DFT results

| Formula | Space group | Case | Theory | Result | experimental value |
|---|---|---|---|---|---|
| cubic Rb$_{2}$HfCl$_{6}$ | #225 | on the lattice of Cs2HfCl6 | PET-OMat-S+D3(BJ) (machine-learned potential) | bulk elastic modulus 11 GPa | - |
| alpha-Zr | #194 | - | DFT-r2SCAN | average volume per atom 23.5 Å³ per atom | volume 23.28 Å³/atom (diffraction) |